DFT results

| Crystal | Symmetry | System | Theory | Remark | Result | experiment |
|---|---|---|---|---|---|---|
| Ti2Rh | I4/mmm, tetragonal | - | SCAN | - | density of states within about 0.4 eV of the Fermi level 0.565 states/eV per atom | - |
| Sc2AsBi | R-3m, rhombohedral | - | LDA | - | density of states within about 0.4 eV of the Fermi level 0.291 states/eV per atom | - |
| NbAlCo4 | Pmma, orthorhombic | 2/2 superlattice | MS1 | - | density of states within about 0.4 eV of the Fermi level 0.518 states/eV per atom; spin polarisation near the Fermi level 12.53 %; largest spin moment on one atom 1.059 μB | - |
| CaPdAlGe | R3m, rhombohedral | - | LDA | - | density of states within about 0.4 eV of the Fermi level 0.458 states/eV per atom | - |
| In2Te | C2/m, monoclinic | - | PBEsol | - | density of states within about 0.4 eV of the Fermi level 0.423 states/eV per atom | - |
| 1T-zirconium ditelluride | - | - | r2SCAN+rVV10 | - | density of states within about 0.4 eV of the Fermi level 0.262 states/eV per atom | - |
| ZrTiMo2Mg2C2 | P3m1, trigonal | 2/2 superlattice | r2SCAN | - | density of states within about 0.4 eV of the Fermi level 0.653 states/eV per atom | - |
| TaCoIr | Pmmm, orthorhombic | 1/1 superlattice | PBEsol | - | density of states within about 0.4 eV of the Fermi level 0.617 states/eV per atom | - |
| Pd2In3Ga | Pn-3m, cubic | - | PBEsol | doubtful | density of states within about 0.4 eV of the Fermi level 0.338 states/eV per atom | - |
| AlB2-type ZrB2 | P6/mmm | - | r2SCAN | - | density of states within about 0.4 eV of the Fermi level 0.100 states/eV per atom; shear modulus (Hill average) 238.2 GPa; Young's modulus (Hill average) 538.6 GPa; elastic constant C11 577.7 GPa; elastic constant C12 54.77 GPa; elastic constant C13 121.4 GPa | shear modulus 221 GPa, Young's modulus 524 GPa (ceramic, 298 K, extrapolated to zero porosity), C11 567.8 GPa (single crystal, 300 K), C12 56.9 GPa (single crystal, 300 K), C13 120.5 GPa (single crystal, 300 K) |
| TaNbCo8Cu2 | P-4m2 | 2 + 2 superlattice | PBEsol | - | density of states within about 0.4 eV of the Fermi level 1.264 states/eV per atom; spin polarisation near the Fermi level -42.23 %; largest spin moment on one atom 0.676 μB | - |
| LaYIr2Zn | Pmmm | 1 + 1 superlattice | vdW-DF-cx | - | density of states within about 0.4 eV of the Fermi level 0.596 states/eV per atom | - |
| rock-salt InAs | Fm-3m | - | HSE06 | - | density of states within about 0.4 eV of the Fermi level 0.437 states/eV per atom | - |
| Sr2CoGe | R3m, rhombohedral | - | vdW-DF2 | - | density of states within about 0.4 eV of the Fermi level 1.052 states/eV per atom | - |
| AuB2 | P6/mmm | - | TPSS | - | density of states within about 0.4 eV of the Fermi level 0.328 states/eV per atom | - |
| Pd4Al3Ga3 | P2/m, monoclinic | 1/1 superlattice | SOGGA | - | density of states within about 0.4 eV of the Fermi level 0.250 states/eV per atom | - |
| ZrNbVMn | P4/mmm | 1 + 1 superlattice | LDA | - | density of states within about 0.4 eV of the Fermi level 1.055 states/eV per atom | - |
| Ni2PdPtSi2 | P21/m, monoclinic | 2/2 superlattice | r2SCAN | - | density of states within about 0.4 eV of the Fermi level 0.185 states/eV per atom | - |
| SrMg2Au | Cmcm, orthorhombic | - | LAK | - | density of states within about 0.4 eV of the Fermi level 0.491 states/eV per atom | - |
| Mn4FeCoGe2 | P-4m2 | 1 + 1 superlattice | r2SCAN | doubtful: the run may have ended in a false, metastable or unconverged electronic or spin state | density of states within about 0.4 eV of the Fermi level 0.496 states/eV per atom; largest spin moment on one atom 3.581 μB | - |
| Zr3In | Pm-3n, cubic | - | revTPSS | - | density of states within about 0.4 eV of the Fermi level 1.156 states/eV per atom | - |
| eta carbide (Fe2C) | - | - | PBEsol | - | density of states within about 0.4 eV of the Fermi level 0.842 states/eV per atom; spin polarisation near the Fermi level -50.43 %; largest spin moment on one atom 1.496 μB | - |
| h-TiAl2 | - | - | r2SCAN | - | density of states within about 0.4 eV of the Fermi level 0.437 states/eV per atom | - |
| LaYNi2Au | Pmma, orthorhombic | 2/2 superlattice | r2SCAN | - | density of states within about 0.4 eV of the Fermi level 0.718 states/eV per atom | - |